PBEsol run on ScInGa2O6 (space group R3), (0001) plane strained biaxially by -0.75% finished: strain energy = 1.745 meV per atom, avg. in-plane stress (+ = tension) = -2.948 GPa
PBEsol run on Sc3AlIn2N6 (space group P31m), cell parameters taken from Ga3AlIn2N6 finished: me* = 0.28 m_e
PBE run on Ag5PS4Cl2 (space group Amm2), under biaxial strain of +1.6% in the (010) plane, other dimensions fixed finished: me* = 0.24 m_e
PW91 run on L12 AuCu3 (space group Pm-3m) (remark: without LO-TO splitting) finished: highest Γ-point phonon frequency = 241 1/cm
LDA run on Ni finished: net spin moment = 0.63 Bohr magnetons per atom; vs lab value: saturation moment per atom = 0.606 μB (extrapolated to 0 K)
PET-OMat-S (machine-learned potential) run on ZrTaC2 (space group R-3m) finished: formation energy = -0.84 eV/atom
PBEsol run on InNi3 (space group I4/mmm) finished: mean atomic volume = 12.5 Å³ per atom
AM05 run on rock-salt SnSe finished: mean atomic volume = 26.4 Å³ per atom; vs lab value: volume = 27.27 Å³/atom (diffraction)
MACE-MPA-0 (machine-learned potential) run on Ge3C (space group P-4m2), +2.4% biaxial strain in the (110) plane, other dimensions held finished: strain energy = 12.92 meV per atom, avg. in-plane stress (+ = tension) = 4.660 GPa
PBEsol run on Y6ScGaN8 (space group C2/m) finished: density = 5.913 g cm⁻³, average nearest-neighbor distance ⟨dNN⟩ = 2.337 Å, length of lattice vector a = 21.86 Å, lattice constant b = 3.348 Å, unit-cell edge length c = 5.865 Å, conventional-cell β = 95.95 deg
r²SCAN run on cubic ReO3, initial symmetry R-3c finished: total-energy difference E − E_Pm-3m = -4.00 meV per atom
PBEsol run on SnSi5C6 (space group Pm), (001) plane strained biaxially by -1.5% finished: mean atomic volume = 10.9 Å³ per atom
SCAN run on CaCN2 (space group R-3m), uniaxially strained by -2.4% along [11-20] finished: mean atomic volume = 14.2 Å³ per atom; vs lab value: unstrained CaCN2 (R-3m): volume = 14.54 Å³/atom (diffraction)
r²SCAN run on TiSiO4 (space group P2), -1.2% uniaxial strain along [010] finished: maximum first-shell O–neighbour separation r_max = 1.816 Å, mean lateral strain ε_lat = 0.068 %
PBEsol run on B-Ta2O5 (space group C2/c) finished: direction-averaged hole mass mh (harmonic mean) = 3.914 m_e
PBE+D3(BJ) run on B4N3P (space group Pmm2) finished: length of lattice vector a = 2.671 Å, lattice constant b = 6.589 Å, unit-cell edge length c = 4.726 Å, density = 2.320 g cm⁻³, average nearest-neighbor distance ⟨dNN⟩ = 1.513 Å
LDA run on 6H-ZnS finished: mean atomic volume = 18.7 Å³ per atom; vs lab value: ZnS (8-layer polytype, P63mc): volume = 19.71 Å³/atom (diffraction)
PBEsol run on AlB2-type YB2, uniaxial [11-20] strain of -3%, laterally clamped finished: average nearest-neighbor distance ⟨dNN⟩ = 2.114 Å, distance from yttrium to the closest atom in its first coordination shell = 2.660 Å, maximum first-shell Y–neighbour separation r_max = 2.683 Å
PBE run on SrCuSb (space group F-43m) finished: density = 5.717 g cm⁻³, average nearest-neighbor distance ⟨dNN⟩ = 2.953 Å, length of lattice vector a = 6.819 Å, mean bond length between the Sr site and its 4 nearest neighbours = 2.953 Å
SevenNet-l3i5 (machine-learned potential) run on Hf3ZrO8 (space group P-1) finished: vt (polycrystal) = 2.109 km s⁻¹, Debye temperature from elastic constants = 315.4 K
revTPSS run on TaMoN2 (space group P-6m2) finished: D(E) averaged from about 0.2 eV below to about 0.2 eV above EF = 0.409 states/eV per atom
LDA run on HgGeBr6, sheet finished: IP = 6.85 eV
PBE run on InNaO (space group P4/mmm), (001) plane strained biaxially by +2% finished: D(E) averaged from about 0.2 eV below to about 0.2 eV above EF = 0.216 states/eV per atom, average vF = 5.702 10⁵ m/s
PBE run on Ag5InSn2 (space group Pmm2), P = 2 GPa finished: maximum first-shell In–neighbour separation r_max = 3.220 Å, ΔV/V = -2.777 %
LDA run on Zn3PSb (space group Cmme), P = 16 GPa finished: computed bandgap = 0.00 eV
PBEsol run on LiOH (space group R3m), uniaxially strained by -4.5% along [0001] finished: length of lattice vector a = 3.429 Å, unit-cell edge length c = 6.430 Å, density = 1.823 g cm⁻³, average nearest-neighbor distance ⟨dNN⟩ = 1.287 Å, mean lateral strain ε_lat = 0.719 %; vs lab value: unstrained LiOH (P4/nmm): density = 1.45 g/cm³ (298 K)
PBEsol run on Pb6SeTe5 (space group C2/m), +1.2% biaxial strain in the (100) plane (remark: doubtful) finished: direction-averaged hole mass mh (harmonic mean) = 0.133 m_e
PBE run on fcc Ca (space group Fm-3m), at 1 GPa finished: mean atomic volume = 40.0 Å³ per atom; vs lab value: Ca (Fm-3m) at ambient pressure: volume = 43.93 Å³/atom (298 K, diffraction)
r²SCAN run on HfTa2ZrSi4 (space group Pmm2), +2% biaxial strain in the (001) plane finished: length of lattice vector a = 3.102 Å, lattice constant b = 8.677 Å, unit-cell edge length c = 5.097 Å, density = 9.005 g cm⁻³, average nearest-neighbor distance ⟨dNN⟩ = 2.744 Å, distance from silicon to the closest atom in its first coordination shell = 2.700 Å
r²SCAN run on PtSiCSn (space group P3m1) (remark: doubtful: it includes the strain energy of another functional's geometry) finished: formation energy = 0.08 eV/atom
r²SCAN run on Na2TaNbO6 (space group P4/mmm) (remark: without LO-TO splitting) finished: highest Γ-point phonon frequency = 896 1/cm
LDA run on PbRu2SnO6 (space group R3) finished: density = 9.408 g cm⁻³, average nearest-neighbor distance ⟨dNN⟩ = 2.059 Å, length of lattice vector a = 5.642 Å, unit-cell edge length c = 11.98 Å, mean bond length between the Ru site and its 6 nearest neighbours = 2.024 Å